DFT results

Calculations on B2 LaMg (space group Pm-3m) with r2SCAN yield a volume per atom of 31.5 Å3/atom. In experiments on LaMg (Pm-3m), the volume is 31.29 Å³/atom (diffraction).
Calculations on fourfold vacancy beside Ti and Sc in Y2O3 at Δμ(O) = −4 eV with our DFT code (r2SCAN, Freysoldt) yield a trap depth E_t for the first electron of 2.08 eV, a relaxation energy of the first added electron of 1.05 eV, a correlation energy (U) of 0.487 eV and an E_bind of 0.661 eV.
Calculations on ZnTe containing 10^19.7 As atoms/cm³, grown at 1000 °C and anion richness 0.2 (0 = anion-poor, 1 = anion-rich) with VASP (PBEsol) yield a log₁₀ of the free-hole density n_h in cm⁻³ of 19.70, an acceptor level E_A of 0.0447 eV, a log10 of the compensating charge concentration in cm⁻³ of 15.29, a log10 of the solubility limit in cm⁻³ of 20.49 and a supersaturation of the dopant of -0.461 eV.
Calculations on the (101) surface plane of Rb4Zr6SbTe11 (space group Pm) with r2SCAN yield an E_surf of 0.29 J/m^2.
Calculations on Sr2MnFeO6 (space group P63/mmc) with r2SCAN+U (remark: the magnetic order is undecided) yield a maximum local magnetic moment of 3.49 μB, a saturation magnetic polarisation J_s of 0.00 T, a magnitude of the spin polarization at the Fermi level of 0.0 % and an energy gain of the FM state over the most stable alternative spin configuration of -4 meV per magnetic atom.
With r2SCAN, we obtain for NaLaTi2O6 (sodium lanthanum titanate) (space group Cmcm) a D_calc of 4.82 g/cc, an E_compound − E_competing phases of 31 meV atom⁻¹ and a cohesive energy E_c of 6.43 eV per atom.
With HSE06, we obtain for Sc2O2S (scandium oxysulphide) (space group P63/mmc) a calculated energy band gap of 3.20 eV.
With PBE, we obtain for RbAu2Ge2 (space group Cmcm) a net magnetic moment μ of 0.00 Bohr magnetons per atom.
With VASP (PBEsol with hybrid band edges), we obtain for cubic (3C) SiC with aluminum doping of 10^19.3 cm⁻³, grown at 1200 °C, an anion share of 0.6 and a hydrogen pressure of 10^−1 bar (remark: hydrogen from H2 or its compound with the anion, whichever gives it the lower chemical potential) a log₁₀ of the free-hole density n_h in cm⁻³ of 19.16, an acceptor level E_A of 0.0839 eV, a log10 of the compensating charge concentration in cm⁻³ of 17.97 and a supersaturation of the dopant of 0.511 eV.
With VASP (RPBE), we obtain for the +2% strained Os3Cu/Os(0001) surface at 100 Pa and 400 °C a minimum exchange energy with the second layer of 1.06 eV, an energy barrier for O + H of 1.68 eV, a barrier height for OH + H of 1.25 eV and a log₁₀(t_clean/s) of 4.36.
Calculations on TlAlCr2O8 (space group C2/m) with r2SCAN yield a net magnetic moment μ of 0.00 Bohr magnetons per atom.
Calculations on CsLiWO4 (space group I-4) with r2SCAN yield a volume per atom of 20.7 Å3/atom.
With PBE, we obtain for the (101) surface plane of ThRuB2 (space group Pnma) an electron work function of 2.66 eV.
With PBE, we obtain for the (0001) surface of YZrOs4 (space group P-3m1) an E_surf of 2.15 J/m^2.
With r2SCAN+rVV10, we obtain for BPS4 (boron thiophosphate) (space group I-4) a K_0 of 46 GPa.
Calculations on W(100)|ZnO|MnO|MnO at −1.5% strain with VASP (PBE+U) yield a workfunction of 2.97 eV, an energy of ordering of 44.3 meV, a film stress of -2.89 N/m and a work of separation of 3.00 J/m^2.